tetragonal CaAuCuGe$_2$ (I-4m2) / MS-PBEl / mean atomic volume: 19 Å3/atom
Ga3AlAsBi3 (Pmm2) / PBEsol / formation energy: 0.0 eV atom⁻¹
trigonal Ta$_3$V$_2$CN$_4$ (P3m1) / SevenNet-l3i5 (machine-learned potential) / elastic constant C$_{11}$: 457.3 GPa / elastic constant C$_{12}$: 270.8 GPa / elastic constant C$_{13}$: 174.1 GPa / elastic constant C$_{33}$: 649.8 GPa / elastic constant C$_{44}$: -76.95 GPa
tetragonal FeIr$_2$Rh (I-4m2), at 2 gigapascals / r2SCAN / mean atomic volume: 14 Å3/atom
monoclinic In$_3$Ga$_2$As$_4$P (Cm) / r2SCAN / average distance from Ga to its 4 nearest neighbors: 2.459 Å / average distance from In to its 4 nearest neighbors: 2.615 Å
tetragonal Nb$_2$MoZn (P4/mmm), [110] axis strained uniaxially by -1.5% / r2SCAN / density of states N(E) averaged over approximately E$_F$ ± 0.2 eV: 0.441 states/eV per atom / E$_{strained}$ − E$_{unstrained}$: 2.463 meV per atom / σ (uniaxial, tension positive): -3.240 GPa
2H delafossite CuAlO$_2$ / LDA (remark: without LO-TO splitting) / ω$_{max}$(Γ): 863 cm-1; vs expt.: CuAlO2 (rhombohedral delafossite, R-3m): highest zone-centre phonon 767.2 cm⁻¹ (Raman spectroscopy)
monoclinic Y$_3$CuO$_6$ (P2/m) / MS-PBEl / electron effective mass: 1.43 m₀
rhombohedral RbScSe$_2$ (R-3m) / PBEsol / total (electronic + ionic) dielectric constant: 15
rhombohedral Ag$_6$N$_2$O$_6$SeS (R3) / PBEsol / electron effective mass: 0.63 m₀
tetragonal GaB$_4$P$_4$Sb (I-4) / r2SCAN / formation energy: -0.2 eV atom⁻¹
monoclinic AuPS$_2$ (Pm) / rev-vdW-DF2 / electron effective mass: 0.35 m₀
hexagonal LuIn$_2$GaO$_6$ (P-6m2) / PET-OMat-S (machine-learned potential) / bulk modulus: 151 GPa
tetragonal CuCd$_2$GaTe$_4$ (I-42m) / SCAN+rVV10 / formation energy: -0.3 eV atom⁻¹
tetragonal CsSnBr$_3$ (I4/mcm) / WC / theoretical band gap E$_g$: 0.6 eV
trigonal HfSnS$_4$ (P3m1) / LDA / theoretical band gap E$_g$: 1.0 eV
trigonal Zn$_2$SSe (P3m1) / DD-RSH-CAM / theoretical minimum direct energy gap: 3.136 eV
monoclinic YAlN$_2$ (P2/m) / PBEsol / electron effective mass: 0.31 m₀
orthorhombic Ba$_2$MgP$_2$ (Cmc2$_1$) / r2SCAN / harmonic average of the effective mass of holes over crystal directions: 0.568 m₀
rhombohedral Mg$_3$AlGaSe$_6$ (R3m), [1-100] axis strained uniaxially by +3% / PET-OMAD-S+D3(BJ) (machine-learned potential) / E$_{strained}$ − E$_{unstrained}$: 2.791 meV per atom / σ (uniaxial, tension positive): 1.315 GPa
ReO3-type CaHfF$_6$ / r2SCAN / theoretical band gap E$_g$: 8.3 eV
hexagonal VWN$_2$ (P-62m) / PBEsol / density of states N(E) averaged over approximately E$_F$ ± 0.4 eV: 0.483 states/eV per atom / G$_{Hill}$: 251.4 GPa / Young's modulus (Voigt–Reuss–Hill average): 620.5 GPa / maximum zone-centre vibrational frequency of the computational cell: 701.4 cm-1 / Poisson's ratio (Voigt–Reuss–Hill average): 0.234 / polycrystalline longitudinal sound velocity: 7.838 km/s
rhombohedral Ba$_2$LaTaSe$_6$ (R-3) / MACE-MPA-0+D3(BJ) (machine-learned potential) / elastic constant C$_{44}$: 11.34 GPa / Poisson's ratio (Voigt–Reuss–Hill average): 0.416 / polycrystalline longitudinal sound velocity: 3.403 km/s / shear sound speed (polycrystalline): 1.292 km/s / Debye temperature Θ$_D$ from the average sound velocity: 140.4 K
La2Au (P-3m1), on the lattice of La2Ir / r2SCAN (remark: doubtful) / average v$_F$: 2.304 10⁵ m/s / bare in-plane plasma frequency ω$_p$,ab: 3.409 eV / direction-averaged ρλ: 14.65 10⁻¹⁶ Ω m²